Calculated properties

LDA run on thortveitite-type scandium pyrogermanate (space group C2/m, #12), external pressure of 12 GPa finished: volume = 11.1 Å³ per atom
r2SCAN run on InRuTiSc (space group P4mm, #99) finished: volume = 18.1 Å³ per atom
PBEsol run on Al3Np (space group Pm-3m, #221) (remark: not the ground state) finished: volume = 18.7 Å³ per atom
PET-OMat-S (machine-learned potential) run on Ca2FeRu3Si2P2 (space group Ima2) finished: volume = 16.1 Å³ per atom
r2SCAN run on Al5Fe (space group P-62m, #189), AFM, alternating (0001) planes finished: volume = 14.2 Å³ per atom
PET-OMat-S+D3(BJ) (machine-learned potential) run on RuO4 (ruthenium tetroxide) (space group I-42m, #121) finished: volume = 15.8 Å³ per atom
HSE06+D3 run on SiF4 (silicon tetrafluoride) (space group C2/c, #15) (remark: doubtful: two programs disagree under rVV10) finished: volume = 15.1 Å³ per atom [measured: SiF4 (I-43m): volume = 15.83 Å³/atom (diffraction)]
rev-vdW-DF2 run on Sn3Zr2Se10 (space group C2/m, #12), -1.6% [010] uniaxial strain finished: volume = 25.9 Å³ per atom